Experiment gives unstrained NiFe (P4/mmm) a volume of 11.49 Å³/atom (diffraction). Calculations on L10 NiFe (P4/mmm) (+0.5% biaxial strain in the (110) plane) with HSE03 yield a volume of 12.0 Å³/atom.
With optB88-vdW, we obtain for ScNbMoGa (P4mm) (+0.5% biaxial strain in the (110) plane) a volume of 17.7 Å³/atom.
With PBEsol, we obtain for SnGe₃ (R3m, rhombohedral) a volume of 25.7 Å³/atom.
Calculations on HfZrCu (I4mm, tetragonal) with PET-MAD-S 1.6 (machine-learned potential) yield a volume of 18.9 Å³/atom.
With PBEsol, we obtain for Hg₃Zn₄Te₇ (I4̄m2, tetragonal) a volume of 30.7 Å³/atom.
With PBEsol, we obtain for KAgMgS₂ (P2/c, monoclinic) a volume of 24.6 Å³/atom.
With r2SCAN, we obtain for Ba₈SbAs₃ (Amm2, orthorhombic) a volume of 39.6 Å³/atom.
Calculations on Nb3Cu (Pm-3n) with MS2 yield a volume of 16.3 Å³/atom.
With r2SCAN, we obtain for Y₂HfTi₃Ir₄ (C222, orthorhombic) a volume of 19.8 Å³/atom.
Calculations on Ca₂InGaN₂ (P4mm, tetragonal) (at 6 GPa) with r²SCAN+SOC yield a volume of 16.0 Å³/atom.
Calculations on VFe3Se4 (P-43m) with mBEEF (remark: doubtful) yield a volume of 22.9 Å³/atom.
With PBEsol, we obtain for LaCu₂Hg₂ (Fmmm, orthorhombic) a volume of 20.3 Å³/atom.
With SevenNet-l3i5 (machine-learned potential), we obtain for Zn₅S₄Te (I4̄, tetragonal) a volume of 21.9 Å³/atom.
Calculations on NbWRu6Si4 (I4/mmm) (+1% uniaxial strain along [001]) with HISS yield a volume of 13.0 Å³/atom.
Calculations on MgB₂Se₄ (I4/m, tetragonal) with PBEsol yield a volume of 19.8 Å³/atom.
With r²SCAN+D4, we obtain for Cd₂In₃GaO₈ (R3̄m, rhombohedral) a volume of 13.1 Å³/atom.